Calculated properties

Within DFT-r2SCAN, PdV4S8 in I-4m2, tetragonal is found to have a mean atomic volume of 17.7 Å^3/atom.
Within r²SCAN+rVV10, BaPo2 in I4/mcm, tetragonal is found to have a mean atomic volume of 41.5 Å^3/atom.
As measured, NaFeO2 (Pna21) has a volume of 13.60 Å³/atom (diffraction). Within r²SCAN+U, NaFeO2 (sodium ferrite) in C2/c, monoclinic is found to have a mean atomic volume of 14.0 Å^3/atom.
Within DFT-r2SCAN, BaMnSi in P4mm is found to have a mean atomic volume of 27.8 Å^3/atom.
BeIn2Te4 in I-4, tetragonal was studied in r²SCAN+rVV10, where its mean atomic volume equals 31.6 Å^3/atom.
CaLu2HfO6 in Pmn2_1, orthorhombic (non-spin-polarized) was studied in DFT-r2SCAN, where its mean atomic volume equals 11.8 Å^3/atom.
hexagonal antiperovskite Ba3BiN was studied in r²SCAN+rVV10, where its mean atomic volume equals 33.5 Å^3/atom.
Sr2AuTaO6 in I4/m, tetragonal was studied in r²SCANh, where its mean atomic volume equals 13.6 Å^3/atom.
KCr3S3 in P6_3/m, hexagonal was studied in DFT-r2SCAN, where its mean atomic volume equals 20.8 Å^3/atom.
ScReC2 in P6_3/mmc, hexagonal was studied in DFT-r2SCAN, where its mean atomic volume equals 10.7 Å^3/atom.
K2CuF5 in Pnma, orthorhombic was studied in DFT-r2SCAN, where its mean atomic volume equals 14.2 Å^3/atom.
Within DFT-PBE, MnCoSn in P6_3/mmc, hexagonal is found to have a mean atomic volume of 14.8 Å^3/atom.
Mg3Ti2O7 in P-1, triclinic was studied in HSEsol, where its mean atomic volume equals 10.9 Å^3/atom.
Within r²SCAN0, RbLi4F5 in Cmcm is found to have a mean atomic volume of 10.5 Å^3/atom.
CoCl3 in C2/m (no spin) was studied in r²SCAN+rVV10, where its mean atomic volume equals 20.0 Å^3/atom.
Mn2Co2Ga3 in I4/mmm, tetragonal was studied in DFT-r2SCAN, where its mean atomic volume equals 12.8 Å^3/atom.
Nd2Ru4Si3P in P4mm, tetragonal was studied in DFT-r2SCAN, where its mean atomic volume equals 17.0 Å^3/atom.
Ca2MnCo2Ge5 in Ibam, orthorhombic was studied in DFT-r2SCAN, where its mean atomic volume equals 17.0 Å^3/atom.
Within DFT-r2SCAN, LaAuPb in P63mc is found to have a mean atomic volume of 27.3 Å^3/atom.
Within r²SCAN+U, Cs5Co2F12 in R3m, rhombohedral is found to have a mean atomic volume of 20.3 Å^3/atom.
Within DFT-r2SCAN, DyRh3PdPb in R3m, rhombohedral is found to have a mean atomic volume of 17.6 Å^3/atom.
In the lab, NdPS4 (I41/acd) shows a volume of 23.57 Å³/atom (diffraction). NdPS4 in I41/acd was studied in DFT-r2SCAN, where its mean atomic volume equals 24.3 Å^3/atom.
Ba2TaBN4 in I-4 was studied in DFT-r2SCAN, where its mean atomic volume equals 15.2 Å^3/atom.
CaLuNi8B2 in P6/mmm was studied in DFT-r2SCAN, where its mean atomic volume equals 11.9 Å^3/atom.